DFT results

According to TPSSh, Ba2UCrO6 (Fm-3m) has a maximum atom-resolved spin moment of 2.739 Bohr magnetons.

According to HSEsol, manganese orthotellurate (R-3) has a maximum atom-resolved spin moment of 4.581 Bohr magnetons and an optical transition energy (median) of 10.21 eV.

According to vdW-DF2, Cs2NaFeBr6 (Fm-3m) (remark: not the ground state) has a maximum atom-resolved spin moment of 3.829 Bohr magnetons.

At the AM05 level, RbCr5S8 (C2/m) (+1.5% biaxial strain in the (001) plane, other dimensions held) shows a maximum atom-resolved spin moment of 3.097 Bohr magnetons.

According to hybrid DFT (HSE06), CrAg3Te4 (P-43m) (on the lattice of CrAg3Se4) has a maximum atom-resolved spin moment of 3.284 Bohr magnetons.

According to rVV10, C36H22Br3N10 (P-1) (at 0.5 GPa) has a maximum atom-resolved spin moment of 0.000 Bohr magnetons.

According to DFT (r2SCAN), MnZnF4 (P-1) (remark: not the ground state) has a maximum atom-resolved spin moment of 4.408 Bohr magnetons and a ΔE relative to the Pnc2 configuration of 1.126 meV atom⁻¹.

According to DFT (r2SCAN), H4MnO2Cl2 (C2/m) (+3% uniaxial strain along [001]) (remark: not the ground state) has a maximum atom-resolved spin moment of 4.559 Bohr magnetons, an E_strain of 1.034 meV atom⁻¹ and a uniaxial stress (tension positive) of 1.043 GPa.

At the DFT (PBEsol) level, Mg4MnSe4Te (I-4) shows a maximum atom-resolved spin moment of 4.223 Bohr magnetons, an E_MCA (positive: easy axis, negative: easy plane) of -0.001 meV atom⁻¹, a Ku of -0.005 MJ/m³ and an orbital magnetic moment μL of the most magnetic species of 0.013 Bohr magnetons.

According to hybrid DFT (HSE06), MnZn3Te2Se2 (Cmm2) (on the lattice of MnNi3Te2Se2) has a maximum atom-resolved spin moment of 4.306 Bohr magnetons.

At the r²SCAN+D3(BJ) level, C4H8CuN2O4 (P21/c) (at 2 GPa) shows a maximum atom-resolved spin moment of 0.671 Bohr magnetons.

According to DD-RSH-CAM, CsOsF6 (R-3m) has a maximum atom-resolved spin moment of 2.559 Bohr magnetons.

At the optPBE-vdW level, Sr2UCu2S5 (C2/m) shows a maximum atom-resolved spin moment of 1.987 Bohr magnetons.

At the r²SCAN+SOC level, C6H6Cl6FeO9Ru2 (P-1) (at 1.5 GPa) shows a maximum atom-resolved spin moment of 3.621 Bohr magnetons and a max. abs. orbital moment on a single atom of 0.039 Bohr magnetons.

At the hybrid DFT (HSE06) level, SrMnSb2 (P4/nmm) shows a maximum atom-resolved spin moment of 4.446 Bohr magnetons. In experiments on SrMnSb2 (orthorhombic Pnma), the ordered moment is 4 μB (single crystal, for Mn, 80 K, single-crystal neutron diffraction).

According to hybrid DFT (HSE06), rhombohedral Gd6UO12 has a maximum atom-resolved spin moment of 6.841 Bohr magnetons.